r²SCAN run on TaRu3 in C2/m finished: unit-cell edge length a = 5.452 Å, b-axis length = 5.452 Å, cell parameter along the c axis = 8.293 Å
r²SCAN run on Ta2BSe2, Te substituting for Se in a sheet, 1 in 14 finished: unit-cell edge length a = 3.389 Å, geometric thickness (center to center of the outermost atoms) = 6.163 Å, average bond length at the dopant site (3 nearest neighbors) = 2.808 Å, ΔA_atom/A_atom = 0.384 %
GGA-PBEsol run on CoCu6 in R-3m finished: unit-cell edge length a = 2.502 Å, cell parameter along the c axis = 43.27 Å
r²SCAN run on Li2WF6 in P-31m finished: unit-cell edge length a = 4.874 Å, cell parameter along the c axis = 4.590 Å
HSE run on Mg2CoWO6 in R3 finished: unit-cell edge length a = 5.134 Å, cell parameter along the c axis = 13.90 Å
r²SCAN run on In7As6Sb in P1, Sn_As (site 5 of 6), 1 in 12 finished: unit-cell edge length a = 4.349 Å, b-axis length = 9.865 Å, cell parameter along the c axis = 10.77 Å, average bond length at the dopant site (4 nearest neighbors) = 2.768 Å, lattice volume change on a per-atom basis = 1.361 %
r²SCAN run on Ti3Ta2NbRu6 in I4/mmm finished: unit-cell edge length a = 4.399 Å, cell parameter along the c axis = 18.71 Å
r²SCAN run on C40 tungsten disilicide, Te_W, 1 in 9 finished: unit-cell edge length a = 4.665 Å, cell parameter along the c axis = 6.667 Å, average bond length at the dopant site (10 nearest neighbors) = 2.787 Å, lattice volume change on a per-atom basis = 4.651 %
r²SCAN run on AuInSb in P3m1 finished: unit-cell edge length a = 4.097 Å, cell parameter along the c axis = 5.098 Å, D_calc = 9.716 g/cm3, average nearest-neighbour interatomic distance = 2.796 Å, shortest interatomic distance = 2.785 Å
HSE run on post-perovskite MgGeO3 in Cmcm finished: unit-cell edge length a = 2.805 Å, b-axis length = 9.337 Å, cell parameter along the c axis = 6.923 Å
r²SCAN run on MnRh2S4 in I41/amd, Cu substituting for Mn, 1 in 4 finished: unit-cell edge length a = 7.040 Å, cell parameter along the c axis = 9.962 Å, average bond length at the dopant site (4 nearest neighbors) = 2.323 Å, lattice volume change on a per-atom basis = -1.593 %
r²SCAN run on Pt2SSe3, In substituting for Pt (next to 6 Se) in a sheet, 1 in 12 finished: unit-cell edge length a = 3.654 Å, b-axis length = 12.73 Å, geometric thickness (center to center of the outermost atoms) = 2.957 Å, average bond length at the dopant site (6 nearest neighbors) = 2.731 Å, ΔA_atom/A_atom = 0.228 %
r²SCAN run on ordered ZnSe0.375Te0.625 in P3m1 finished: unit-cell edge length a = 4.201 Å, cell parameter along the c axis = 27.61 Å
r²SCAN run on BaMgAu2Zn2 in C2/m finished: unit-cell edge length a = 7.838 Å, b-axis length = 4.525 Å, cell parameter along the c axis = 7.611 Å
r²SCAN run on Pb3SnSeTe3 in P4mm finished: unit-cell edge length a = 4.540 Å, cell parameter along the c axis = 12.95 Å
r²SCAN run on wurtzite-stannite copper cadmium germanium sulfide in Pmn21, Bi_Cd, 1 in 4 finished: unit-cell edge length a = 7.806 Å, b-axis length = 6.527 Å, cell parameter along the c axis = 6.340 Å, average bond length at the dopant site (4 nearest neighbors) = 2.827 Å, lattice volume change on a per-atom basis = 2.012 %
r²SCAN run on Cu3AsS4 in Pmn21, Mg substituting for As, 12.5% Mg finished: unit-cell edge length a = 7.380 Å, b-axis length = 6.412 Å, cell parameter along the c axis = 6.147 Å, average bond length at the dopant site (4 nearest neighbors) = 2.395 Å, lattice volume change on a per-atom basis = 0.478 %
HSE run on Cd3Zn3S4Se2 in C2 finished: unit-cell edge length a = 12.92 Å, b-axis length = 5.712 Å, cell parameter along the c axis = 8.142 Å, D_calc = 4.795 g/cm3, average nearest-neighbour interatomic distance = 2.428 Å, β angle of the conventional unit cell = 109.1 degrees
r²SCAN run on Rb2PdF2Cl2 in Pmm2, Ba_Rb (site 2 of 2), 1 in 8 finished: unit-cell edge length a = 3.892 Å, b-axis length = 6.698 Å, cell parameter along the c axis = 6.795 Å, average bond length at the dopant site (4 nearest neighbors) = 2.681 Å, lattice volume change on a per-atom basis = -1.762 %
r²SCAN run on BaAs3 in P21/c finished: unit-cell edge length a = 6.756 Å, b-axis length = 8.075 Å, cell parameter along the c axis = 8.854 Å, D_calc = 5.146 g/cm3, average nearest-neighbour interatomic distance = 2.677 Å, β angle of the conventional unit cell = 104.6 degrees
r²SCAN run on SrRu2O6 in P-31m finished: unit-cell edge length a = 5.257 Å, cell parameter along the c axis = 5.114 Å; vs measured: a = 5.207, c = 5.222 Å (7.5 K, neutron powder diffraction)
GGA-PBEsol run on RbErO2 in R-3m, Zr_Er, 1 in 7 finished: unit-cell edge length a = 3.424 Å, cell parameter along the c axis = 19.28 Å, average bond length at the dopant site (6 nearest neighbors) = 2.144 Å, lattice volume change on a per-atom basis = -0.787 %
HSE run on NaLa2C3O9F in P-6m2, S substituting for O (3-fold site), 1 in 27 finished: unit-cell edge length a = 5.113 Å, cell parameter along the c axis = 8.803 Å, average distance from the impurity site to its closest neighbour = 1.743 Å, lattice volume change on a per-atom basis = 1.730 %
r²SCAN run on Nb2GaC MAX phase in P63/mmc, O substituting for C, 1 in 8 finished: unit-cell edge length a = 3.127 Å, cell parameter along the c axis = 13.60 Å, average bond length at the dopant site (6 nearest neighbors) = 2.222 Å, lattice volume change on a per-atom basis = -0.384 %